First-principles data

We ran HSE06 with spin-orbit coupling on orthorhombic barium chromate (BaCrO4) in Pnma, no. 62 (on the r2SCAN structure) and found that its calculated smallest valence-to-conduction band separation at the same k-point is 4.41 eV. Experimentally, BaCrO4 (Pnma) has a band gap of 2.63 eV (powder, UV-visible diffuse reflectance).
We ran BEEF-vdW on ThOSe in P4/nmm and found that its cell volume per atom is 19.6 Å³ per atom. When it is measured, the volume is 19.10 Å³/atom (diffraction).
When hexagonal LaBr3 in P63/m (on the r2SCAN+rVV10 structure) is calculated with an optimally tuned hybrid with spin-orbit coupling, the calculated band gap E_g is 5.64 eV. In experiments on LaBr3 (P63/m), the optical gap is 5.4 eV (10 K, synchrotron luminescence excitation spectra).
When santarosaite (copper metaborate) is calculated with r2SCAN+rVV10, the site-resolved spin magnetic moment of Cu is 0.70 Bohr magnetons.
When cubic Pd2TiIn in Fm-3m, no. 225 is calculated with vdW-DF-cx, the cell volume per atom is 16.2 Å³ per atom.
When orthorhombic BaV2O6·H2O in P212121, no. 19 is calculated with vdW-DF-cx, the elastic stiffness coefficient c33 is 34.1 GPa, the elastic stiffness coefficient c44 is 15.4 GPa and the elastic stiffness coefficient c66 is 26.3 GPa.
We ran B3LYP on tetragonal Hf3Si2 in P4/mbm, no. 127 and found that its cell volume per atom is 18.5 Å³ per atom.
When rhombohedral silver tantalate in R3c, no. 161 (on the r2SCAN structure) is calculated with PBE0, the calculated band gap E_g is 4.19 eV.
When rhombohedral CsYTe3O8 in R-3, no. 148 is calculated with HSE06 hybrid DFT, the lattice constant a is 7.337 Å and the unit-cell parameter c is 29.214 Å. Experimentally, CsYTe3O8 (R-3) has a = 7.377, c = 28.933 Å (298 K, diffraction).
We ran optB86b-vdW on alpha-cesium chloride and found that its cell volume per atom is 34.2 Å³ per atom. When it is measured, the volume is 34.84 Å³/atom (diffraction).
We ran r2SCAN+D3 on alpha-magnesium bismuthide in P-3m1, no. 164 and found that its aggregate shear modulus is 19.3 GPa, its E (polycrystalline average) is 50.3 GPa, its polycrystalline Poisson's ratio ν is 0.306, its elastic stiffness coefficient c11 is 73.9 GPa, its elastic stiffness coefficient c12 is 36.9 GPa and its elastic stiffness coefficient c13 is 21.3 GPa. In the lab, it shows a shear modulus of 13.4 GPa (resonant ultrasound spectroscopy) and a Young's modulus of 36 GPa (by resonant ultrasound spectroscopy).
We ran r2SCAN+rVV10 on 6H-Ba3ZnSb2O9 and found that its energy of cohesion is 5.04 eV atom⁻¹.